Simulation summary

## NaCl-type GaP
PBEsol+D3 results
remark: without LO-TO splitting
maximum zone-center phonon frequency (no LO-TO splitting): 185 1/cm
measured: GaP (F-43m): highest zone-centre phonon 366 cm⁻¹ (300 K, infrared reflectivity)

## GeSiO4 [Cmmm, no. 65], +3% uniaxial strain along [010], other dimensions held
PBEsol results
remark: without LO-TO splitting
maximum zone-center phonon frequency (no LO-TO splitting): 840 1/cm

## YAlO3 [R-3]
SevenNet-0 (machine-learned potential) results
remark: without LO-TO splitting
maximum zone-center phonon frequency (no LO-TO splitting): 655 1/cm

## In2SeS [R3m, no. 160], +1.5% biaxial strain in the (0001) plane
optB88-vdW results
remark: without LO-TO splitting
maximum zone-center phonon frequency (no LO-TO splitting): 247 1/cm

## NiAl2 [P-3m1, no. 164], -2.4% uniaxial strain along [0001], other dimensions held
EAM (force field) results
remark: without LO-TO splitting
maximum zone-center phonon frequency (no LO-TO splitting): 356 1/cm

## WSiGe [P3212, no. 153], +1.5% uniaxial strain along [0001]
r2SCAN results
remark: without LO-TO splitting
maximum zone-center phonon frequency (no LO-TO splitting): 347 1/cm

## Ge2Sc2Te5 [P-3m1, no. 164]
rev-vdW-DF2 results
remark: without LO-TO splitting
maximum zone-center phonon frequency (no LO-TO splitting): 245 1/cm

## HfTi2Si3 [Cmmm, no. 65]
PET-OMat-S (machine-learned potential) results
remark: without LO-TO splitting
maximum zone-center phonon frequency (no LO-TO splitting): 362 1/cm

## Lu2HfSiO7 [Cm, no. 8]
SevenNet-0 (machine-learned potential) results
remark: without LO-TO splitting
maximum zone-center phonon frequency (no LO-TO splitting): 966 1/cm

## Mn3TlTe3 [P63/m, no. 176]
SevenNet-l3i5 (machine-learned potential) results
remark: without LO-TO splitting
maximum zone-center phonon frequency (no LO-TO splitting): 392 1/cm

## InGaPAs [Pmm2, no. 25], -1% biaxial strain in the (100) plane
PBE results
remark: without LO-TO splitting
maximum zone-center phonon frequency (no LO-TO splitting): 311 1/cm

## NiAs-type NiS, +2.4% biaxial strain in the (0001) plane, other dimensions held
PET-OMat-S (machine-learned potential) results
remark: without LO-TO splitting
maximum zone-center phonon frequency (no LO-TO splitting): 258 1/cm
measured: unstrained NiS (R3m): highest zone-centre phonon 370 cm⁻¹ (Raman)

## InGaS3 [R3c, no. 161]
SevenNet-l3i5+D3(BJ) (machine-learned potential) results
remark: without LO-TO splitting
maximum zone-center phonon frequency (no LO-TO splitting): 342 1/cm

## Na3As-type Rb3Sb, -4.5% uniaxial strain along [1-100]
revPBE+D3 results
remark: without LO-TO splitting
maximum zone-center phonon frequency (no LO-TO splitting): 95 1/cm

## Sc3AlGaN5 [Imm2, no. 44], +1.5% biaxial strain in the (010) plane
PBE results
remark: without LO-TO splitting
maximum zone-center phonon frequency (no LO-TO splitting): 634 1/cm

## WMoSe4 [P-6m2, no. 187], -1.2% biaxial strain in the (0001) plane
GFN1-xTB (tight binding) results
remark: without LO-TO splitting
maximum zone-center phonon frequency (no LO-TO splitting): 310 1/cm

## RuPt [P4/mmm, no. 123], -0.8% biaxial strain in the (001) plane
r2SCAN results
remark: without LO-TO splitting
maximum zone-center phonon frequency (no LO-TO splitting): 207 1/cm

## BaAuInAs2 [P3m1, no. 156], -1.5% uniaxial strain along [0001]
MACE-MPA-0 (machine-learned potential) results
remark: without LO-TO splitting
maximum zone-center phonon frequency (no LO-TO splitting): 165 1/cm

## TiSiO4 [R-3m]
rigid-ion Morse (force field) results
remark: without LO-TO splitting
maximum zone-center phonon frequency (no LO-TO splitting): 1113 1/cm

## Sn4PbGeS6 [C2/m, no. 12]
PET-OMAD-S (machine-learned potential) results
remark: without LO-TO splitting
maximum zone-center phonon frequency (no LO-TO splitting): 240 1/cm

## h-BN, +0.75% shear strain between [11-20] and [1-100]
optB88-vdW results
remark: without LO-TO splitting
maximum zone-center phonon frequency (no LO-TO splitting): 1357 1/cm
measured: unstrained BN (hexagonal, AA' stacking, P63/mmc): highest zone-centre phonon 1367 cm⁻¹ (infrared spectroscopy)

## CoCl2, sheet, +1.5% uniaxial strain along a shortest lattice vector, other dimensions held
PW91 results
remark: without LO-TO splitting
maximum zone-center phonon frequency (no LO-TO splitting): 248 1/cm

## AgHgN [P-6m2, no. 187]
SevenNet-l3i5 (machine-learned potential) results
remark: without LO-TO splitting
maximum zone-center phonon frequency (no LO-TO splitting): 472 1/cm

## InN, -0.5% biaxial strain in the (11-20) plane
PBEsol results
remark: without LO-TO splitting
maximum zone-center phonon frequency (no LO-TO splitting): 564 1/cm
measured: InN (F-43m): highest zone-centre phonon 457 cm⁻¹ (film, Raman scattering)